Computed values

Compound, Space group, Case, Method, Volume [Å³/atom], measured
Li₃P₂SbSr₃, P-62m, -, GGA-PBE, 24, -
NaH6TeO6F, R3, -, r²SCAN+rVV10, 9, -
CoCsF₄, P-62m, -, r²SCAN+U, 17, CoCsF4 (I-4c2): volume 16.69 Å³/atom (diffraction)
CsNd₂Te₆, I4/mmm, -, r²SCAN+rVV10, 35, -
Cs5TlTe2S, Amm2, -, optB86b-vdW, 44, -
Cu₅F₁₈Mn₄, C2, -, r2SCAN meta-GGA, 12, -
CaCu₂P₂, I4/mmm, -, r²SCAN+rVV10, 15, -
CsHgBr3, Pm-3m, -, r²SCAN+rVV10, 34, volume 38.42 Å³/atom (diffraction)
BrC₃Ta₃Ti₂, P-3m1, -, r²SCAN+rVV10, 14, -
Li2YBi, Fm-3m, -, r2SCAN meta-GGA, 21, -
LaMn₃O₁₂V₄, C2/m, -, PBE+U, 11, -
NaY(CO₃)₂ (sodium yttrium carbonate), P-4m2, -, r2SCAN meta-GGA, 18, -
Ba₂SmNbO₆ (barium samarium niobate), Fm-3m, -, r2SCAN meta-GGA, 16, -
Al₂BeS₄, I-4, -, r²SCAN+rVV10, 19, -
F₆Fe₂K, P-31c, -, r²SCAN+U+rVV10, 15, -
scheelite-type silver pertechnetate, -, -, r²SCAN+rVV10, 13, "volume 13.84 Å³/atom (100 K, diffraction)"
Cd₃I₅NaSe, Cm, -, HSE06 hybrid DFT, 42, -
AgCoF₅, P-1, -, r²SCAN+U, 14, "AgCoF5 (C2/c): volume 13.41 Å³/atom (293 K, diffraction)"
vaterite-type yttrium borate, C2/c, -, HSE06 hybrid DFT, 11, YBO3 (Cmcm): volume 10.89 Å³/atom (diffraction)
Ba₃NbNi₂O₉, R3m, -, r²SCAN+U, 14, -
alpha-silver aluminate, -, -, r²SCAN+rVV10, 11, AgAlO2 (P63/mmc): volume 11.09 Å³/atom (diffraction)
B₂O₅Si, C2, -, r²SCAN0, 14, -
Rb2Be3TeSe3, Cc, -, HSEsol, 24, -
Li3AlF6, R3, -, HSE06 hybrid DFT, 9, -
BKO₆Si₂, P1, -, GGA-PBEsol, 12, BKO6Si2 (P212121): volume 12.23 Å³/atom (diffraction)
CuF3, R-3c, -, r²SCANh, 11, -
KSrI3, Cmcm, -, r²SCAN+rVV10, 43, -
CdGeIr, P4/nmm, without spin polarization, r2SCAN meta-GGA, 18, -
B₂BaGeO₆, R-3, -, GGA-PBE, 12, -
Ba₂CdIr, P6₃/mmc, -, r2SCAN meta-GGA, 41, -
BiTaS2, P-3m1, -, r²SCAN+rVV10, 22, -
Ba₂CuO₄Pd, C2/m, -, r2SCAN meta-GGA, 17, -